Computed values

Within revPBE, a neutral S vacancy in a sheet of NbS2 (36-atom cell) is found to have a work function of 5.6 eV.
Al substituting for Mo in NbMoSe2Te2 [P3m1] (1 in 4) was studied in rev-vdW-DF2, where its lattice constant a equals 3.539 Å, its lattice constant c equals 13.48 Å, its mean distance from the doped site to its 6 nearest neighbours equals 2.763 Å and its change in volume per atom equals 2.719 %.
BiSbTe3 [R3m] was studied in PBE+D3(BJ), where its energy of formation equals -0.2 eV/atom.
TiSnPtSe6 [Cm] was studied in PET-OMat-S+D3(BJ) (machine-learned potential), where its bulk modulus equals 45 GPa.
The (10-10) surface of dihafnium sulfide (Hf2S) [P63/mmc] (t_film = 5.9 Å) was studied in SevenNet-0 (machine-learned potential), where its surface energy equals 1.5 J/m2.
The (001) surface of germanium antimonide (GeSb) [Fm-3m] (t_film = 8.6 Å) was studied in DFT (PBE) (remark: doubtful: it includes the strain energy of another functional's geometry), where its surface energy equals 0.3 J/m2.
Within MACE-MPA-0 (machine-learned potential), a neutral native hafnium interstitial (Hf_i) in Hf2NP [R-3m] (28-atom supercell, referenced to the pure elements) is found to have a defect formation energy of 6.1 eV.
Within GLLB-SC, Ga5P2As3 [Imm2] is found to have a mean electron mass of 0.08 m_e.
Within PW91, a film, in (10-10) orientation, of AuCdSn2 (around 12 Å in thickness, indices relative to the ordered structure's axes) is found to have a density of states within about 0.2 eV of the Fermi level of 0.387 states/eV per atom.
Within r2SCAN+rVV10, aluminium tantalate (AlTaO4) [Cmc21] (remark: doubtful: it includes the strain energy of another functional's geometry) is found to have an energy of formation of -3.0 eV/atom.
Within r2SCAN meta-GGA, HfNiGe2(100) [Pmn21] (t_film = 7.8 Å) (remark: doubtful: it includes the strain energy of another functional's geometry) is found to have a surface energy of 1.3 J/m2.
Within GLLB-SC, YCuTe2 [P3m1] is found to have a calculated band gap of 1.2 eV. Experiment gives YCuTe2 (low-temperature trigonal, P-3m1) a band gap of 0.6 eV (ceramic).
Hafnium on the tantalum site (Hf_Ta) in orthorhombic lanthanum tantalate (site fraction 1/4) was studied in DFT (PBEsol), where its calculated widest gap near the Fermi level equals 3.535 eV and its calculated gap between filled and empty levels equals 0.000 eV.
Within PBEsol+D3(BJ), Cu6Zn(100) [C2/m] (t_film = 10.3 Å) (remark: doubtful) is found to have a density of states within about 0.2 eV of the Fermi level of 0.252 states/eV per atom.
Within DFT (PBEsol), the (100) surface of PdNiGe [Pmn21] (7.8 Å film) is found to have a surface energy of 1.5 J/m2.
TiWCP(11-20) [R3m] (t_film = 9.4 Å) was studied in DFT (PBE), where its work function equals 4.0 eV.
Cu3Sn [Pmmn] was studied in DFT (PBE), where its lattice constant a equals 4.322 Å, its lattice constant b equals 5.490 Å, its lattice constant c equals 4.927 Å, its density equals 8.788 g/cm³, its mean distance to the nearest neighbour equals 2.639 Å and its mean distance from Sn to its 12 nearest neighbours equals 2.776 Å. Experiment gives Cu3Sn (Pmmn) a = 4.32, b = 5.49, c = 4.74 Å (diffraction, on the paper's own axes) and a density of 8.9 g/cm³ (orthorhombic Cu3Ti type).
NiFe(11-20) [P-6m2] (t_film = 8.6 Å) was studied in DFT-LDA (remark: doubtful), where its spin polarisation near the Fermi level equals -55.56 %.
Within DFT (PBEsol), the (11-20) surface of In2AlAsSb2 [P3m1] (9.0 Å film) is found to have an electron affinity of 3.7 eV.
S substituting for N (next to 3 Al and 1 Sc) in ScAlN2 [P3m1] (1 in 18) was studied in r2SCAN meta-GGA (remark: doubtful), where its net spin moment of the cell equals 0.000 μB and its largest spin moment on one atom equals 0.000 μB.
Within DFT-LDA, the (110) surface of gallium antimonide (GaSb) (t_film = 11.0 Å) (remark: doubtful: it includes the strain energy of another functional's geometry) is found to have a surface energy of 0.6 J/m2.
Na6ZnGe2(010) [C2/m] (t_film = 10.4 Å) was studied in r2SCAN meta-GGA, where its mean distance to the nearest neighbour equals 2.763 Å, its distance between the film's outermost nuclei equals 8.193 Å and its shortest distance between two atoms equals 2.373 Å.
Within DFT (PBE), a two-dimensional (2D) nanosheet of Mg2SnBr6 is found to have an electron affinity of 3.4 eV.
A neutral tantalum vacancy (V_Ta) in TaSnS2 [P63/mmc] (32-atom supercell, referenced to the pure elements) was studied in r2SCAN meta-GGA (remark: doubtful: it includes the strain energy of another functional's geometry), where its defect formation energy equals 4.6 eV.
A neutral interstitial carbon atom (C_i) in barium hexaboride (BaB6) [R-3m] (28-atom supercell at +3% (111) epitaxial strain) was studied in DFT (PBEsol), where its largest shift of a host atom equals 0.421 Å.
Within PBE+D3, a sheet of Bi4SeTe5 [P2/m] (2 layers) is found to have a calculated smallest direct gap of 0.576 eV.
ordered Mg0.5Cd0.25Zn0.25Te [P3m1] was studied in DFT (PBE), where its lattice constant a equals 4.556 Å and its lattice constant c equals 15.00 Å.
Within DFT-LDA, Al2NP(11-20) [P3m1] (t_film = 6.9 Å) is found to have an ionization energy of 5.4 eV.
The (001) surface of galena (PbS) [Fm-3m] (15.0 Å film) was studied in AM05, where its electron affinity equals 3.5 eV. Experimentally, PbS (Fm-3m) has an electron affinity of 4.6 eV (300 K).
Zinc on the gallium site (Zn_Ga) in NaLiGaH2 [I4mm] (site fraction 1/5) was studied in rSCAN (remark: doubtful: it includes the strain energy of another functional's geometry), where its substitution energy equals 0.3 eV.
Aluminum on the cadmium site (Al_Cd) in ordered LiMg0.5Cd0.5Ag2 [R-3m] (site fraction 1/4) was studied in DFT (PBE), where its density of states within about 0.4 eV of the Fermi level equals 0.307 states/eV per atom.
Ag3Sb [Pmm2] was studied in revTPSS, where its density of states within about 0.4 eV of the Fermi level equals 0.286 states/eV per atom.